Simulation summary

Q: What does HSE06 give for K3NaPb2O6 (C2/m)?
A: The computed direct band gap is 2.78 eV, the computed band gap in the presence of spin-orbit coupling is 2.65 eV and the computed SOC-corrected minimum direct gap is 2.78 eV.

Q: What does HSE06 give for Ba3Cu2Fe2O5Se2 (I4/mmm)?
A: The computed direct band gap is 1.49 eV.

Task: estimate the r2SCAN+rVV10 result for La7RhCl12 (R-3).
Answer: computed direct band gap 0.22 eV

Q: What does HSE06 give for Li4P2O8·4H2O (P21/c)?
A: The computed direct band gap is 6.44 eV and the computed band gap in the presence of spin-orbit coupling is 6.33 eV.

Q: What does HSE06 give for AsAu2CsSe4 (I222)?
A: The computed direct band gap is 1.52 eV, the computed band gap in the presence of spin-orbit coupling is 1.49 eV and the computed SOC-corrected minimum direct gap is 1.49 eV.

As measured, MgSnN2 (alloy, Fm-3m) has a band gap of 2.3 eV.
Q: What does HSE06 give for MgSnN2 (Pna21)?
A: The computed direct band gap is 2.27 eV, the computed band gap in the presence of spin-orbit coupling is 2.27 eV and the computed SOC-corrected minimum direct gap is 2.27 eV.

Q: What does HSE06 give for Ac2BaBeS5 (I4/mcm)?
A: The computed direct band gap is 3.19 eV, the computed band gap in the presence of spin-orbit coupling is 3.03 eV and the computed SOC-corrected minimum direct gap is 3.12 eV.

Q: What does r2SCAN give for CoIrSi2V2 (Pm)?
A: The computed direct band gap is 0.52 eV and the computed band gap in the presence of spin-orbit coupling is 0.44 eV.

Q: What does r2SCAN give for Cr2HgSSe3 (Imm2)?
A: The computed direct band gap is 0.20 eV and the computed band gap in the presence of spin-orbit coupling is 0.00 eV.

Q: What does HSE06 give for LiNd5Se8 (I-4) (remark: 4f levels left out)?
A: The computed direct band gap is 2.23 eV.

Task: estimate the HSE06 result for Cu2F8Ti (C2/m).
Answer: computed direct band gap 4.98 eV

Q: What does HSE06 give for AgSc5Se8 (F-43m)?
A: The computed direct band gap is 2.08 eV and the computed band gap in the presence of spin-orbit coupling is 2.00 eV.

Task: estimate the HSE06 result for AgBiSCl2 (Cmcm).
Answer: computed direct band gap 1.96 eV, computed band gap in the presence of spin-orbit coupling 1.55 eV and computed SOC-corrected minimum direct gap 1.55 eV

Q: What does r2SCAN+U give for Cl2Cr (Pnnm)?
A: The computed direct band gap is 1.99 eV.

Q: What does r2SCAN give for Rb2B10O14(OH)4·H2O (P-1)?
A: The computed direct band gap is 6.65 eV.

Task: estimate the HSE06 result for C11H7NO6 (P-1).
Answer: computed direct band gap 2.97 eV and computed band gap in the presence of spin-orbit coupling 2.93 eV

Q: What does HSE06 give for Cs2ReF7 (C2/c)?
A: The computed direct band gap is 4.44 eV.

Q: What does HSE06 give for GeSeSnTe (R3m)?
A: The computed direct band gap is 1.20 eV and the computed band gap in the presence of spin-orbit coupling is 0.00 eV.

Task: estimate the r2SCAN+rVV10 result for AsCsHgS3 (P2_1/c).
Answer: computed direct band gap 2.27 eV and computed band gap in the presence of spin-orbit coupling 2.22 eV

Q: What does r2SCAN+U+rVV10 give for NaCrCl4 (C2/c)?
A: The computed direct band gap is 2.56 eV.

Task: estimate the HSE06 result for Au3VTe4 (P-43m).
Answer: computed direct band gap 1.23 eV, computed band gap in the presence of spin-orbit coupling 0.81 eV and computed SOC-corrected minimum direct gap 1.25 eV

When Li3O4P (Pnma) is measured, the band gap is 8.0 eV (γ, single crystal) and the optical gap is 8.37 eV (single crystal, 78 K, optical absorption edge at K = 100 cm-1).
Task: estimate the HSE06 result for Li3O4P (Pnma).
Answer: computed direct band gap 7.87 eV and computed band gap in the presence of spin-orbit coupling 7.87 eV

Task: estimate the HSE06 result for F5LaMn (C2/c).
Answer: computed direct band gap 5.53 eV

Task: estimate the HSE06 result for In2SSe2 (C2/m).
Answer: computed direct band gap 2.14 eV and computed band gap in the presence of spin-orbit coupling 1.98 eV